- D03 Mg3Pr: GGA-PBE (remark: not the ground state) unit-cell parameter a 7.406 Å, volumetric mass density 3.496 g/cc, avg. NN distance r_NN 3.207 Å, average distance from Mg to its 8 nearest neighbors 3.207 Å [lab value: a = 7.37 Å (cubic), density = 3.485 g/cm³ (Fe3Al type, single crystal)]
- LaTe3 (Cmcm): PBE+D3(BJ) unit-cell parameter a 4.384 Å, unit-cell parameter b 26.09 Å, lattice constant c 4.363 Å, volumetric mass density 6.946 g/cc, avg. NN distance r_NN 3.162 Å, avg. interlayer spacing 13.04 Å [lab value: a = 4.404, c = 4.421 Å (single crystal, synchrotron X-ray diffraction, on the paper's own axes), density = 6.88 g/cm³ (orthorhombic (pseudotetragonal))]
- C2As2Te (P-3m1), iodine atom occupying a tellurium lattice site, substitution level 1/7: r²SCAN+D3(BJ) unit-cell parameter a 3.160 Å, lattice constant c 9.492 Å, average of the 2 shortest interatomic distances from the doping site 2.413 Å, atomic volume change ΔΩ/Ω_0 0.497 %
- ordered Cd0.25Zn0.75O (R3m), nitrogen atom occupying an oxygen lattice site (site 4 of 4), doped with 6.25% nitrogen: GGA-PBE unit-cell parameter a 3.327 Å, lattice constant c 33.35 Å, average of the 4 shortest interatomic distances from the doping site 2.021 Å, atomic volume change ΔΩ/Ω_0 -0.405 %
- matlockite-type BaFI (P4/nmm), sulfur atom occupying an iodine lattice site, substitution level 1/8: GGA-PBE unit-cell parameter a 4.610 Å, lattice constant c 8.391 Å, average of the 18 shortest interatomic distances from the doping site 3.968 Å, atomic volume change ΔΩ/Ω_0 -2.091 %
- B2 CoAl: DFT-LDA unit-cell parameter a 2.794 Å, volumetric mass density 6.540 g/cc, avg. NN distance r_NN 2.420 Å, shortest interatomic distance 2.420 Å [lab value: a = 2.857 Å (CsCl type), density = 6.14 g/cm³ (B2, from lattice parameters)]
- MoVS4 (P-6m2): PBE+D3(BJ) unit-cell parameter a 3.143 Å, lattice constant c 11.81 Å
- Ti4Al2CN (P-3m1), gallium atom occupying an aluminum lattice site, doped with 25% gallium: GGA-PBEsol unit-cell parameter a 3.010 Å, lattice constant c 13.45 Å, average of the 12 shortest interatomic distances from the doping site 2.894 Å, atomic volume change ΔΩ/Ω_0 -0.475 %
- RhAl (R-3m): GGA-PBE unit-cell parameter a 4.242 Å, lattice constant c 5.201 Å, volumetric mass density 7.982 g/cc, avg. NN distance r_NN 2.598 Å, average distance from Rh to its 8 nearest neighbors 2.599 Å [lab value: RhAl (Pm-3m): density = 8.1 g/cm³ (X-ray)]
- BaS (I4/mmm), +1% biaxial strain in the (001) plane: GGA-PBEsol unit-cell parameter a 4.544 Å, lattice constant c 6.329 Å
- CuAu-ordered GaSb0.5As0.5 (P-4m2), indium atom occupying a gallium lattice site, substitution level 1/16: GGA-PBE unit-cell parameter a 4.249 Å, lattice constant c 6.020 Å, average of the 4 shortest interatomic distances from the doping site 2.735 Å, atomic volume change ΔΩ/Ω_0 1.344 %
- ordered W0.75Mo0.25O3 (P4), nitrogen atom occupying an oxygen lattice site (site 6 of 6), doped with 4.17% nitrogen: GGA-PBEsol unit-cell parameter a 5.255 Å, lattice constant c 7.886 Å, mean distance between the dopant and the closest atom 1.808 Å, atomic volume change ΔΩ/Ω_0 0.660 %
- AlBN2 (Cm), zinc atom occupying a boron lattice site (site 3 of 3), doped with 16.7% zinc: PBE+D3(BJ) unit-cell parameter a 9.463 Å, unit-cell parameter b 2.866 Å, lattice constant c 8.295 Å, average of the 4 shortest interatomic distances from the doping site 1.950 Å, atomic volume change ΔΩ/Ω_0 5.699 %
- ordered InAs0.75P0.25 (P-42m), sulfur atom occupying a phosphorus lattice site, +1.6% biaxial strain in the (001) plane, 1/4 doping: GGA-PBE unit-cell parameter a 6.231 Å, lattice constant c 6.072 Å, average of the 4 shortest interatomic distances from the doping site 2.721 Å, atomic volume change ΔΩ/Ω_0 0.809 %
- Ga2AlN3 (Imm2), tin atom occupying a gallium lattice site, doped with 5.56% tin: r²SCAN unit-cell parameter a 3.169 Å, unit-cell parameter b 9.511 Å, lattice constant c 4.479 Å, average of the 4 shortest interatomic distances from the doping site 2.073 Å, atomic volume change ΔΩ/Ω_0 1.839 %
- mohite (Cu2SnS3): DFT-LDA unit-cell parameter a 6.527 Å, unit-cell parameter b 11.29 Å, lattice constant c 6.547 Å, volumetric mass density 4.999 g/cc, avg. NN distance r_NN 2.269 Å, interaxial angle β in the conventional cell 109.7 ° [lab value: a = 6.65, b = 11.53, c = 6.66 Å (powder, on the paper's own axes), density = 4.708 g/cm³ (monoclinic, X-ray density)]
- GeSi2O6 (C2): GGA-PBEsol unit-cell parameter a 8.664 Å, unit-cell parameter b 4.932 Å, lattice constant c 5.512 Å
- VCo2Sn (Fm-3m), manganese atom occupying a vanadium lattice site, substitution level 1/8: GGA-PBE unit-cell parameter a 6.015 Å, average of the 8 shortest interatomic distances from the doping site 2.633 Å, atomic volume change ΔΩ/Ω_0 -0.071 %
- YBiGa2O6 (R3): GGA-PBE unit-cell parameter a 5.520 Å, lattice constant c 13.79 Å
- GaAlAs2 (Cm): GGA-PBE unit-cell parameter a 7.021 Å, unit-cell parameter b 4.059 Å, lattice constant c 7.019 Å, volumetric mass density 4.338 g/cc, avg. NN distance r_NN 2.481 Å, average distance from As to its 4 nearest neighbors 2.484 Å
- NbSSe (P3m1): PBE+D3(BJ) unit-cell parameter a 3.358 Å, lattice constant c 23.89 Å
- HfMoN2 (P-6m2): GGA-PBEsol unit-cell parameter a 2.928 Å, lattice constant c 5.766 Å, volumetric mass density 11.73 g/cc, avg. NN distance r_NN 2.189 Å, shortest interatomic distance 2.156 Å
- Ta2V3Mn (R-3m), niobium atom occupying a vanadium lattice site, substitution level 1/12: GGA-PBEsol unit-cell parameter a 5.004 Å, lattice constant c 11.94 Å, average of the 6 shortest interatomic distances from the doping site 2.532 Å, atomic volume change ΔΩ/Ω_0 1.590 %
- Ga3PAsSb (Imm2), magnesium atom occupying a gallium lattice site (next to 2 P and 2 Sb), substitution level 1/15: GGA-PBEsol unit-cell parameter a 3.982 Å, unit-cell parameter b 4.093 Å, lattice constant c 17.50 Å, average of the 4 shortest interatomic distances from the doping site 2.620 Å, atomic volume change ΔΩ/Ω_0 0.844 %